Task: estimate the PET-OMat-S (machine-learned potential) result for rhombohedral In4P2AsSb [R3m].
Answer: volume per atom 29.6 Å^3/atom

Q: What does PBEsol give for tetragonal Si5C [I-4m2] (pressure: 2.5 GPa)?
A: The volume per atom is 16.0 Å^3/atom.

Q: What does r²SCAN give for cristobalite-type aluminium orthophosphate [I-4]?
A: The volume per atom is 15.4 Å^3/atom.
Measurements on AlPO4 (P3121) find a volume of 12.89 Å³/atom (diffraction).

Q: What does PET-OMAD-S (machine-learned potential) give for SnO2 [I-42d]?
A: The volume per atom is 21.7 Å^3/atom.
As measured, SnO2 (P42/mnm) has a volume of 11.92 Å³/atom (diffraction).

Task: estimate the r²SCAN result for monoclinic BaSrIn4O8 [Pm].
Answer: volume per atom 15.3 Å^3/atom

Task: estimate the r²SCAN result for trigonal BaCo2F6 [P-31m].
Answer: volume per atom 15.6 Å^3/atom

Q: What does r²SCANh give for orthorhombic CsTlSiCl5Br [Imm2]?
A: The volume per atom is 28.5 Å^3/atom.

Q: What does PET-OMat-S (machine-learned potential) give for monoclinic Bi2Te3 (dibismuth tritelluride) [P2_1/m]?
A: The volume per atom is 38.5 Å^3/atom.
In experiments on Bi2Te3 (R-3m), the volume is 33.95 Å³/atom (diffraction).

Task: estimate the HSEsol result for tetragonal ScZrBi [P4/nmm].
Answer: volume per atom 23.6 Å^3/atom

Task: estimate the PET-OMAD-S (machine-learned potential) result for tetragonal MgCdZn2S4 [P-42m] ((001)-plane biaxial strain: -1%).
Answer: volume per atom 21.2 Å^3/atom

Q: What does HSE06+D3(BJ) give for P2O [Pnma]?
A: The volume per atom is 13.9 Å^3/atom.

Q: What does PBEsol give for trigonal Ga2AlBSb4 [P3m1] ((0001)-plane biaxial strain: -1%)?
A: The volume per atom is 25.5 Å^3/atom.

Q: What does LDA give for trigonal Pb2SnSTe2 [P3m1] (pressure: 1.5 GPa)?
A: The volume per atom is 28.1 Å^3/atom.

Q: What does PBEsol give for cubic ScRuNiAl [F-43m]?
A: The volume per atom is 13.9 Å^3/atom.

Q: What does PET-MAD-S 1.6 (machine-learned potential) give for monoclinic BaSrMgB2S6 [Cm] ((100)-plane biaxial strain: +1%)?
A: The volume per atom is 22.2 Å^3/atom.

Q: What does SevenNet-0 (machine-learned potential) give for orthorhombic NbWMoFe [Imm2]?
A: The volume per atom is 15.3 Å^3/atom.